DFT results

Crystal, Space group, Case, Theory, Remark, Result, lab value
CsSnBr3, I4/mcm, -, r²SCAN, -, volume 39.2 Å³/atom, -
trigonal ZrHfNbN3, P3m1, -0.75% (0001) biaxial strain, GGA-PBEsol, -, lowest optical phonon at the zone centre (negative if imaginary) 125.6 cm⁻¹, -
tetragonal ordered BeSn0.5Ge0.5P2, I-4, -, LAK, -, hole mass (harmonic mean over directions) 0.273 m_e, -
trigonal nickel(II) perrhenate, P-3m1, +1% (0001) biaxial strain, HSE, -, largest spin moment on one atom 1.769 μB, -
LiAgIn2Se3S, P1, -, r²SCAN, -, formation energy -0.81 eV/atom, -
rhombohedral cadmium metasilicate, R-3, -, HSE, -, calculated band gap 4.13 eV, "CdSiO3 (P21/c): band gap 5.1 eV (powder, 10 K, synchrotron UV-VUV luminescence excitation edge)"
monoclinic calcium monoaluminate, P2_1/m, uniaxially strained by -1.2% along [100], HSE06+BSE, -, refractive index at 589 nm with excitons 1.835, unstrained CaAl2O4 (P21/c): refractive index 1.643 (at 589 nm)
tetragonal ordered Cd0.25Hg0.25Zn0.5S, P-42m, -, vdW-DF2, -, volume 25.0 Å³/atom, -
cubic Ba2MnTeO6, Fm-3m, -, MACE-MPA-0 (machine-learned potential), not the ground state, volume 14.5 Å³/atom, "volume 13.84 Å³/atom (100 K, diffraction)"
cubic CdLa3O, Pm-3m, uniaxially strained by +1% along [110], OFR2, -, "energy relative to the unstrained cell 0.687 meV/atom; uniaxial stress, positive in tension 0.916 GPa", -
orthorhombic Ca4NBiTe, Cmcm, -, PET-OMAD-S (machine-learned potential), -, lowest optical phonon at the zone centre (negative if imaginary) 63.25 cm⁻¹, -
monoclinic arsenic(III) selenide, C2/m, uniaxially strained by +1.5% along [100], rVV10, -, calculated band gap 0.49 eV, "unstrained As2Se3 (amorphous): optical gap 1.8 eV (300 K, optical absorption)"
RaCaSe2, R-3m, -, PET-MAD-S 1.6 (machine-learned potential), -, bulk modulus 41 GPa, -
trigonal CoBi2O6, P-31m, uniaxially strained by +0.8% along [0001], LDA+U, -, net magnetic moment 0.34 μB/atom, -
orthorhombic RuAl2, Fddd, -, LAK, -, volume 14.0 Å³/atom, -
monoclinic ordered Mg0.25Cd0.75S0.75Se0.25, Cm, -, r²SCAN, -, lattice constant a 13.84 Å; lattice constant b 4.164 Å; lattice constant c 7.196 Å; density 4.366 g/cm³; mean distance to the nearest neighbour 2.517 Å; β of the conventional cell 100.1 °, -
rock-salt baria, -, -, LDA, -, volume 20.3 Å³/atom, -
orthorhombic GaIn4As3N2, Imm2, -, HSE, -, volume 21.2 Å³/atom, -
tetragonal AgCuAl4, P4/mcc, -, PET-MAD-S 1.6 (machine-learned potential), -, volume 16.0 Å³/atom, -
monoclinic ordered In0.5Ga0.5S0.25Se0.75, Pm, -1% (001) biaxial strain, rVV10, -, lowest optical phonon at the zone centre (negative if imaginary) 45.46 cm⁻¹, -
tetragonal ZnIn2SnN4, I-42m, -, PBE0, -, volume 14.5 Å³/atom, -
Nb2CSb MAX phase, P63/mmc, -, MACE-MPA-0 (machine-learned potential), -, elastic constant C44 90.33 GPa; Poisson's ratio (Hill average) 0.323; longitudinal speed of sound in a polycrystal 6.027 km/s; transverse speed of sound in a polycrystal 3.080 km/s; elastic Debye temperature 406.8 K, -
rhombohedral ordered In0.2Ga0.8P0.2As0.8, R3m, +1.5% (0001) biaxial strain, HSE, -, lowest optical phonon at the zone centre (negative if imaginary) 41.61 cm⁻¹, -
orthorhombic ordered ZnBr0.5Cl1.5, Fmm2, -, rVV10, -, mean electron effective mass 0.33 m_e, -
TiMo2AlC2, P63/mmc, -, HISS, -, density of states within about 0.4 eV of the Fermi level 0.353 states/eV per atom, -
hexagonal TaMoPt6, P-6m2, -, r²SCAN, -, formation energy -0.50 eV/atom, -
orthorhombic Sr2HfO4, Pbam, -, HSE, -, calculated band gap 5.03 eV, -
cubic TaW2, Fd-3m, -, AM05, -, volume 17.0 Å³/atom, -
AuAgIn3Sn, Pmm2, -, LDA, -, calculated band gap 0.00 eV, -
tetragonal Mg6NiPtPd4, I4/mmm, uniaxially strained by -1.6% along [001], GGA-PBEsol, -, "density of states within about 0.4 eV of the Fermi level 0.314 states/eV per atom; energy relative to the unstrained cell 0.815 meV/atom; uniaxial stress, positive in tension -0.898 GPa", -
hexagonal lanthanum sulfofluoride, P-6m2, cell parameters taken from LaSeF, HSE, -, calculated smallest direct gap 2.669 eV, unstrained LaSF (P4/nmm): optical gap 2.8 eV (at an unstated temperature)
monoclinic LaSc5O9, Cm, uniaxially strained by -0.8% along [010], r²SCAN, -, lattice constant a 13.84 Å; lattice constant b 3.236 Å; lattice constant c 8.184 Å; density 4.693 g/cm³; mean distance to the nearest neighbour 2.096 Å; shortest distance from La to its first shell of neighbours 2.277 Å, -